At the DFT (PBE) level, In3GaAl4N8 (space group P1) shows an average distance between In and its 4 nearest neighbours of 2.143 angstrom. At the rev-vdW-DF2 level, a neutral Mo-on-Te antisite (next to 3 W) in WMoSe2Te2 (space group P3m1) (supercell size: 24 atoms) shows a net spin magnetisation per cell of 1.996 Bohr magnetons and a maximum site-projected spin moment of 1.160 Bohr magnetons. At the RPBE level, alpha-Ti (0001) (9.3 Å thick) shows a near-Fermi-level density of states (DOS, window half-width ≈ 0.2 eV) of 1.743 states/eV per atom. At the DFT-LDA level, ZnSiTe3 (space group R3m) shows a near-Fermi-level density of states (DOS, window half-width ≈ 0.2 eV) of 0.502 states/eV per atom. According to SCAN, TiPO4 (space group Cmcm) (remark: doubtful) has a near-Fermi-level density of states (DOS, window half-width ≈ 0.4 eV) of 0.206 states/eV per atom. At the PET-OMat-S (machine-learned potential) level, MgCd2ZnTe2S2 (space group P1) shows a transverse sound velocity vt of the polycrystalline aggregate of 1.964 km s⁻¹ and an elastic-constant Debye temperature TD of 214.7 K. According to DFT (PBE), TaAs (110) (space group I4_1md) (7.3 Å thick) has a surface energy σ of 1.90 J m⁻². According to PBE0@PBE, SnGeSi14 (space group P-42m) has a theoretical largest energy gap near the Fermi level of 1.442 eV and a theoretical HOMO-LUMO gap of 1.442 eV. According to AM05, CaF2-type CoSi2 (111) (12.3 Å thick) has a work function Φ of 4.93 eV. As measured, CoSi2 (Fm-3m) has a work function of 4.77 eV (photoemission in ultrahigh vacuum). According to optB86b-vdW, A15 Nb3Ge (remark: doubtful) has a near-Fermi-level density of states (DOS, window half-width ≈ 0.4 eV) of 1.037 states/eV per atom. At the DFT (PBE) level, TiW (010) (space group Cmmm) (11.3 Å thick) shows a near-Fermi-level density of states (DOS, window half-width ≈ 0.2 eV) of 1.372 states/eV per atom. At the HSE06 hybrid DFT level, Ge2BiSbTe5 (space group Cm) (remark: doubtful: the gap is so narrow that the bands may be crossed or inverted) shows a theoretical band gap of 0.14 eV. According to DFT (PBE), MgZnO2 (11-20) (space group P3m1) (9.8 Å thick) has an ionization potential of 5.62 eV. According to DFT (PBE), a (10-10)-oriented film of MgTe (≈7 Å thick, Te → Se substitution at the outermost Te sites) has a nearest-neighbor distance averaged over all atoms of 2.825 angstrom, a z_max − z_min of the atomic positions of 5.412 angstrom and a first-neighbor distance from a substitutional site to the film's host atoms of 2.778 angstrom. According to vdW-DF2, a (100)-oriented film of MnAlGe (≈10 Å thick, Mn → Na substitution at the outermost Mn sites) has a work function Φ of 2.12 eV. According to EAM (force field), CoAl6 (space group C2/m) has a lowest zone-centre optic mode frequency (negative when imaginary) of 97.92 cm^-1.